Computed values

## corundum-type Ti2O3
MACE-MPA-0 (machine-learned potential) results
V/N: 10.6 Å³ per atom
lab value: volume 10.44 Å³/atom (diffraction)